Computed values

According to DFT (PBEsol), TiWNi4 (C2/m) has a volume per atom of 11.9 Å³/atom.
At the PBE+D3 level, BiSb3Se3Te3 (Cm) shows a volume per atom of 31.1 Å³/atom.
At the DFT (PBE) level, KInTe2 (I4/mcm) shows a volume per atom of 35.9 Å³/atom. Measurements on it find a volume of 33.53 Å³/atom (diffraction).
At the PBE+D3(BJ) level, Ga4SeS2Te3 (Cm) shows a volume per atom of 23.5 Å³/atom.
According to DFT (PBEsol), In5GaP3Sb3 (Pm) has a volume per atom of 28.8 Å³/atom.
According to BLYP, NaScSTe (R3m) has a volume per atom of 25.8 Å³/atom.
According to PET-OMat-S (machine-learned potential), AlGaS3 (R3c) has a volume per atom of 18.1 Å³/atom.
At the optB88-vdW level, NbSe2 (R-3m) shows a volume per atom of 23.4 Å³/atom. In the lab, NbSe2 (P-6m2) shows a volume of 21.56 Å³/atom (diffraction).